Ca₂MgTe₂S (Immm); BEEF-vdW; calculated band-gap energy 2.15 eV
AgMn₂InTe₄ (silver manganese indium telluride) (I4̄2m), +0.75% isotropic strain within the (001) plane; DD-RSH-CAM; calculated band-gap energy 2.10 eV
Pt₂CuZn intermetallic (Fm3̄m); HSEsol; calculated band-gap energy 0.00 eV
CdInPS (R3m); HSE06; calculated band-gap energy 1.53 eV
Mg₃ZnSeTe₃ (Cm), biaxially strained by +1.5% in the (100) plane, cell otherwise fixed; DSH; calculated band-gap energy 3.03 eV
CsBeP (cesium beryllium phosphide) (P6̄m2); HSE06; calculated band-gap energy 1.49 eV
SnMoGe₂ (tin molybdenum germanide) (Pmc2₁), constrained to the SnPbGe₂ lattice; PBEsol; calculated band-gap energy 0.00 eV
Ba₃Lu₄O₉ (barium lutetium oxide) (R32); PBEsol; calculated band-gap energy 3.15 eV; vs measured: Ba3Lu4O9 (R3): band gap 5.64 eV (powder, diffuse reflectance)
BeZnCd₂Se₄ (beryllium zinc cadmium selenide) (P4̄2m); r²SCAN; calculated band-gap energy 1.72 eV
Ge3Sb2S6 (R3m); LDA; calculated band-gap energy 0.00 eV
wurtzite BeO (P63mc), -1.5% uniaxial strain along [0001]; LDA (VWN); calculated band-gap energy 7.63 eV; vs measured: unstrained BeO (wurtzite, P63mc): band gap 10.6 eV
PdAgO₂ (palladium silver oxide) (Pmmm); BEEF-vdW; calculated band-gap energy 0.00 eV
CsCuTe (cesium copper telluride) (P6̄m2); evGW0@r2SCAN; calculated band-gap energy 1.35 eV
Hf₂PtTe₆ (hafnium platinum telluride) (P3̄m1); HSE06+D3(BJ); calculated band-gap energy 0.00 eV
CuGePS (R3m); HSE06; calculated band-gap energy 0.65 eV
TiPd4 (I4/m); HSEsol; calculated band-gap energy 0.00 eV
BeCdSe₂ (beryllium cadmium selenide) (I4̄2d); RS-DDH; calculated band-gap energy 2.90 eV
TiSeTe (P3̄m1), constrained to the HfSeTe lattice; HSE06+D3(BJ); calculated band-gap energy 0.00 eV
MoPt₃Al₂ intermetallic (P4/mmm), constrained to the MoRu₃Al₂ lattice; HSE06; calculated band-gap energy 0.00 eV
MgZnSSe (P6₃mc), P = 1 GPa; GLLB-SC; calculated band-gap energy 3.48 eV
Ruddlesden-Popper Sr₃Fe₂O₆, shear strain of +3% between the [001] and [110] directions; PBEsol+DMFT (remark: not the ground state); calculated band-gap energy 2.05 eV
KCl₂ (potassium chloride) (I4/mmm); HSE06; calculated band-gap energy 4.41 eV
PbMoF6 (R-3); HSE06 (remark: doubtful); calculated band-gap energy 2.21 eV
MgLuAlO₄ (magnesium lutetium aluminum oxide) (Imma); optB88-vdW; calculated band-gap energy 3.19 eV
InAlTe₃ (indium aluminum telluride) (P2₁/m); HSE06+D3; calculated band-gap energy 1.14 eV
tetragonal yttrium dicarbide (I4/mmm), +1% [110] uniaxial strain; HSE06; calculated band-gap energy 0.00 eV; vs measured: unstrained YC2 (I4/mmm): band gap 0 eV (a metal, no gap)
Ge₂N₂O (Cmc2₁); DD-PBE0; calculated band-gap energy 5.27 eV
InGa3Sb4 (P-4m2); MS2; calculated band-gap energy 0.15 eV; vs measured: Ga0.75In0.25Sb (alloy, F-43m): band gap 0.5 eV (polycrystal, 300 K, electrical and optical)
ordered Mg₀.₇₅Hg₀.₂₅Te (P4̄3m), P = 4 GPa; RS-DDH+SOC; calculated band-gap energy 2.07 eV
Nb₂CuC (niobium copper carbide) (R3̄m), constrained to the Nb₂AuC lattice; HSE06; calculated band-gap energy 0.00 eV
In₅AlN₃As₃ (P3m1); PBEsol; calculated band-gap energy 0.00 eV
Cs₂InBr₅ (cesium indium bromide) (P4/mmm); WC; calculated band-gap energy 1.94 eV